DFT results

When SrInP in P-6m2 is calculated with PET-OMat-S (machine-learned potential), the volume is 27.9 A^3/atom.
When WZ AlAs is calculated with DFT-PBEsol, the volume is 23.0 A^3/atom. In the lab, AlAs (F-43m) shows a volume of 22.67 Å³/atom (diffraction).
When hexagonal Sc2O2S in P63/mmc (under uniaxial strain of +1% in the [1-100] direction) is calculated with DFT-PBEsol, the volume is 13.3 A^3/atom. Experimentally, unstrained Sc2O2S (P63/mmc) has a volume of 13.43 Å³/atom (diffraction).
When rhombohedral ScBiSe2Te in R3m is calculated with optB88-vdW, the volume is 29.3 A^3/atom.
We ran CHGNet 0.3.0 (machine-learned potential) on orthorhombic Ga4As3Bi in Pmm2 (at p = 4 GPa) (remark: doubtful: it relaxed to a cell whose proportions differ from the given one's by over 8%) and found that its volume is 23.8 A^3/atom.
When tetragonal Sr2NiIn4Ga6 in I4/mmm is calculated with DFT-PBE, the volume is 22.7 A^3/atom.
We ran DFT-PBEsol on rhombohedral LiNbP2 in R-3m and found that its volume is 16.3 A^3/atom.
We ran DFT-PBE on FeB-type TiSi in Pnma (-1% uniaxial strain along [100]) and found that its volume is 14.8 A^3/atom.
When PtSTe in P63mc is calculated with DFT (LDA), the volume is 20.1 A^3/atom.
When monoclinic Ge3Si3N8 in C2 (under uniaxial strain of +3.6% in the [100] direction) is calculated with DFT-PBE, the volume is 10.8 A^3/atom.
We ran CHGNet 0.3.0 (machine-learned potential) on TiOS in F-43m and found that its volume is 13.5 A^3/atom.
We ran DFT-PBEsol on tetragonal Cs2SiCl2F4 in I4/mmm (under biaxial strain of +1% in the (110) plane) and found that its volume is 22.7 A^3/atom.
When Nb2CSn MAX phase is calculated with DFT-PBE, the volume is 16.0 A^3/atom.
When Ta3NbTi2C6 in C2 (at 10 GPa) is calculated with MACE-MPA-0 (machine-learned potential), the volume is 10.6 A^3/atom.
When tetragonal BaHfFe2Si2 in P4mm (under biaxial strain of -1.6% in the (100) plane) is calculated with SevenNet-0 (machine-learned potential), the volume is 19.7 A^3/atom.
We ran DFT-PBEsol on monoclinic Mg5SnO6 in Cm and found that its volume is 13.1 A^3/atom.
When trigonal In2GaAl5N8 in P3m1 (under biaxial strain of -0.8% in the (0001) plane) is calculated with PET-MAD-S 1.6 (machine-learned potential), the volume is 11.6 A^3/atom.
When trigonal Mg8S5Se3 in P3m1 is calculated with WC, the volume is 24.4 A^3/atom.
We ran DFT-PBE on Pr2RhNi2Ga9 in Cmcm and found that its volume is 17.1 A^3/atom.
We ran DFT-PBE on W3MoO12 in P4 and found that its volume is 14.2 A^3/atom.
When hexagonal InAlGe in P63/mmc (at p = 4 GPa) is calculated with DFT-PBEsol, the volume is 19.3 A^3/atom.
When hexagonal W2MoTaS8 in P-6m2 is calculated with GFN1-xTB (tight binding), the volume is 17.1 A^3/atom.
When orthorhombic CsSnBr2I in Amm2 is calculated with DFT-PBEsol, the volume is 40.7 A^3/atom.
When TaMn2 Laves phase is calculated with MACE-MPA-0 (machine-learned potential), the volume is 13.0 A^3/atom. As measured, TaMn2 (P63/mmc) has a volume of 13.26 Å³/atom (diffraction).